Calculated properties

## corundum-type Ga2O3
DFT-LDA results
V/N: 10 Å^3/atom
expt.: Ga2O3 (C2/m): volume 10.44 Å³/atom (273 K, diffraction)

## Cd4Pb2SeS5 (space group P3m1)
DFT-LDA results
V/N: 27 Å^3/atom

## cubic Mg2Si
DFT (PBEsol) results
V/N: 21 Å^3/atom
expt.: volume 21.22 Å³/atom (diffraction)

## GaN (space group P6_3/mmc), at a pressure of 10 GPa
DFT (PBEsol) results
V/N: 11 Å^3/atom
expt.: GaN (P63mc) at ambient pressure: volume 11.52 Å³/atom (diffraction)

## In4TeSe2S (space group R3m)
PBE+D3(BJ) results
V/N: 30 Å^3/atom

## rock salt BaO, at a pressure of 1 GPa
rigid-ion Morse (force field) results
V/N: 20 Å^3/atom

## Ge2CO6 (space group C222)
PBEsol+D3 results
V/N: 13 Å^3/atom

## TiTa2Co9 (space group P4/mmm), at a pressure of 2.5 GPa
DFT (PBEsol) results
V/N: 11 Å^3/atom

## Hf4TaC5 (space group R-3m), -1% biaxial strain in the (10-10) plane
DFT (PBEsol) results
V/N: 12 Å^3/atom

## NiCuIn (space group P3m1)
DFT (PBEsol) results
V/N: 14 Å^3/atom

## HfS2 (space group Fd-3m), biaxial ε∥ = -2%, (111) plane
DFT (PBE) results
V/N: 23 Å^3/atom

## SbAs (space group R3m)
DFT (PBEsol) results
V/N: 25 Å^3/atom
expt.: SbAs (R-3m): volume 25.35 Å³/atom (diffraction)